DFT results

Q: What does r2SCAN+rVV10 give for CAl4Cl6O (R3m) (remark: doubtful)?
A: The directionally averaged hole effective mass (harmonic mean) is 1.534 m₀.

Task: estimate the rMS-RPBEl result for ScMnPd$_4$ (F$\bar{4}$3m).
Answer: V/N 16.7 Å³ per atom

Q: What does DFT (PBEsol) give for BiF3 (P63/mmc)?
A: The threshold energy for strong absorption (10 per micrometer) is 5.239 eV, the spectral reflectance at 589 nm is 12.30 %, the refractive index n (λ = 589 nm) is 2.080, the extinction coefficient κ (λ = 589 nm) is 0.000, the refractive index n (λ = 193 nm) is 2.608 and the extinction coefficient κ (λ = 193 nm) is 1.470.
Experimentally, BiF3 (cubic, Fm-3m) has a refractive index of 1.74 (at 589 nm).

Task: estimate the LC-ωPBE result for Na2ScBiSe2S2 (P2/m) (+1.5% biaxial strain in the (001) plane, other dimensions held).
Answer: calculated minimum direct band gap 6.991 eV and median energy of optical excitations 10.03 eV

Q: What does TM give for NbCrP (P$\bar{6}$2m) (remark: doubtful: it includes the strain energy of another functional's geometry)?
A: The E$_{form}$ is -0.82 eV/atom.

Q: What does r2SCAN+D3(BJ) give for C14H14Cl2N2OZn (P-1) (remark: doubtful)?
A: The effective mass of electrons is 5.27 m₀.

Task: estimate the TM result for IrRh6Cd (P4/mmm) (remark: doubtful: it includes the strain energy of another functional's geometry).
Answer: E$_{form}$ 0.01 eV/atom

Q: What does r2SCAN+rVV10 give for C4Cl3CoO4Sn (R3) (remark: doubtful)?
A: The directionally averaged hole effective mass (harmonic mean) is 8.713 m₀.

Task: estimate the HSE06 hybrid DFT result for Nb2Rh2In (I4/mmm) (remark: doubtful: it relaxed to a cell whose proportions differ from the given one's by over 8%).
Answer: E$_{form}$ -0.52 eV/atom

Q: What does MACE-MPA-0 (machine-learned potential) give for Mo3Ge (Pm-3m)?
A: The V/N is 15.1 Å³ per atom.

Task: estimate the r2SCAN meta-GGA result for ZnSbSe$_2$I (C2/m).
Answer: E$_{form}$ -0.50 eV/atom

Task: estimate the MACE-MPA-0 (machine-learned potential) result for HfAu$_4$Hg (C2/m) (remark: doubtful: it relaxed to a cell whose proportions differ from the given one's by over 8%).
Answer: V/N 19.5 Å³ per atom

Q: What does SevenNet-0 (machine-learned potential) give for Ni5Mn2Sb (I4/mmm) (remark: doubtful: it relaxed to a cell whose proportions differ from the given one's by over 8%)?
A: The min. optical phonon freq. at Γ (imag. as negative) is 75.87 cm^-1.

Task: estimate the TASK result for 3R-Lu$_2$CCl$_2$ (P = 1 GPa).
Answer: effective mass of electrons 0.53 m₀

Task: estimate the mBEEF result for dimorphite (tetraarsenic trisulfide) (Pnma) (biaxially strained by -0.5% in the (001) plane).
Answer: calculated minimum direct band gap 2.551 eV

Task: estimate the DFT (PBEsol) result for triuranium silicide (I4/mcm) (biaxially strained by +1.2% in the (100) plane).
Answer: V/N 18.7 Å³ per atom
As measured, unstrained U3Si (I4/mcm) has a volume of 19.77 Å³/atom (diffraction).